{"formula": "GaAlNBi", "sg": "Pmn21", "case": "+1.2% biaxial strain in the (010) plane", "xc": "v2-sregTM", "calculated band gap Eg [eV]": 0.0}
{"formula": "Al1 In1 O3", "sg": "R3c", "case": "(0001) in-plane biaxial strain of -1.5%, no out-of-plane cell relaxation", "xc": "HSE", "calculated band gap Eg [eV]": 4.3}
{"formula": "Mg5ZnSe3Te3", "sg": "P3m1", "case": "+1.5% biaxial strain in the (11-20) plane", "xc": "BLYP", "calculated band gap Eg [eV]": 1.4}
{"formula": "δ-Ni5Ga3", "xc": "HSE12s", "calculated band gap Eg [eV]": 0.0}
{"formula": "Al4 As4 Ga1 In1 P2", "sg": "C2/m", "xc": "r²SCAN", "calculated band gap Eg [eV]": 0.0}
{"formula": "Au5Cd4", "sg": "I4/mmm", "case": "on the lattice of Au5Ag4", "xc": "OFR2", "calculated band gap Eg [eV]": 0.0}
{"formula": "EuAg2Si2", "sg": "I4/mmm", "xc": "PBEsol+SOC", "calculated band gap Eg [eV]": 0.0}
{"formula": "Ga1 Mn3 Se8 V1", "sg": "R3m", "case": "(0001) in-plane biaxial strain of +1%, no out-of-plane cell relaxation", "xc": "r²SCAN", "remark": "doubtful", "calculated band gap Eg [eV]": 0.0}
{"formula": "P3 S1 Sc4", "sg": "Cmmm", "case": "(100) in-plane biaxial strain of +0.8%", "xc": "vdW-DF-C09", "calculated band gap Eg [eV]": 0.0}
{"formula": "Co6 Fe5 In1", "sg": "Immm", "case": "(001) in-plane biaxial strain of +0.8%", "xc": "HSE", "calculated band gap Eg [eV]": 0.0}
{"formula": "hafnium germanate (HfGeO4)", "sg": "Pc", "xc": "HSE06@PBE", "calculated band gap Eg [eV]": 5.5}
{"formula": "Cd4 Pb1 Te5", "sg": "Imm2", "xc": "mBJ", "calculated band gap Eg [eV]": 1.8}
{"formula": "Bi1 Cl4 Cu2 S2 Sb1", "sg": "Amm2", "xc": "BEEF-vdW", "calculated band gap Eg [eV]": 0.6}
{"formula": "Cd3 Se5 Zn2", "sg": "Imm2", "expt.": "Cd0.6Zn0.4Se (alloy, hexagonal wurtzite, P63mc): band gap 2.2 eV (film, 300 K, optical transmission)", "xc": "DFT-LDA", "calculated band gap Eg [eV]": 0.5}
{"formula": "Pt3 Se8 Ta1", "sg": "C2/m", "case": "-0.8% axial strain in the [001] direction", "xc": "DFT-LDA", "calculated band gap Eg [eV]": 0.0}
{"formula": "As2 F6 H8 Ti1", "sg": "P-3m1", "xc": "HSE06+D3", "calculated band gap Eg [eV]": 7.0}
{"formula": "LaZn3Al", "sg": "I4mm", "case": "+1.6% uniaxial strain along [110]", "xc": "DFT-LDA", "calculated band gap Eg [eV]": 0.0}
{"formula": "Ga1 In1 Li1 Na1 S4", "sg": "C2", "xc": "HSE", "calculated band gap Eg [eV]": 2.7}
{"formula": "Ag1 Al1 Ge1 O4", "sg": "I-4", "case": "I-4 site ordering, fraction of unlike pairs = 33%", "xc": "HSE", "calculated band gap Eg [eV]": 2.4}
{"formula": "As1 Na6 P1 S8", "sg": "Pm", "case": "-1% axial strain in the [001] direction", "xc": "HSE", "calculated band gap Eg [eV]": 3.5}
{"formula": "magnesium germanium nitride (MgGeN2)", "sg": "R-3m", "case": "+1% axial strain along [1-100] at fixed cross-section", "expt.": "MgGeN2 (Pna21): band gap 4.28 eV (film, optical transmittance)", "xc": "DD-r2SCANH", "calculated band gap Eg [eV]": 4.3}
{"formula": "Au7Ni2", "sg": "P-31m", "case": "-0.5% uniaxial strain along [1-100]", "xc": "HSE", "calculated band gap Eg [eV]": 0.0}
{"formula": "Ba3 O8 P2", "sg": "R-3m", "xc": "HSE", "calculated band gap Eg [eV]": 7.1}
{"formula": "Bi2 La4 Sb2 Y1 Zr3", "sg": "C2", "xc": "HSE", "calculated band gap Eg [eV]": 0.0}
{"formula": "Pt4SnS6Se4", "sg": "P3m1", "case": "at 0.5 GPa", "xc": "HSE", "calculated band gap Eg [eV]": 0.7}
{"formula": "Al1 Ga1 Mg6 Pd2", "sg": "Pmm2", "case": "+1% axial strain along [010] at fixed cross-section", "xc": "HSE12s", "calculated band gap Eg [eV]": 0.0}
{"formula": "Ca2RhZnO6", "sg": "C2/m", "case": "at 10 GPa", "xc": "GGA-PBEsol", "calculated band gap Eg [eV]": 0.0}
{"formula": "MnN", "sg": "I4/mmm", "case": "+1% biaxial strain in the (100) plane", "xc": "HSE", "calculated band gap Eg [eV]": 0.0}
{"formula": "Hf1 O1 Zr2", "sg": "C2", "case": "pressure: 3 GPa", "xc": "GGA-PBEsol", "calculated band gap Eg [eV]": 0.0}
{"formula": "L12 VRh3", "case": "(001) in-plane biaxial strain of +1.6%, no out-of-plane cell relaxation", "xc": "PBEsol+SOC", "calculated band gap Eg [eV]": 0.0}
{"formula": "C7 Hf1 Si6", "sg": "Imm2", "xc": "GW (G0W0@PBEsol)", "calculated band gap Eg [eV]": 1.5}
{"formula": "Ir1 Mn3 Rh1 Se8", "sg": "Cm", "case": "pressure: 1 GPa", "xc": "HSE12s", "remark": "not the ground state", "calculated band gap Eg [eV]": 0.0}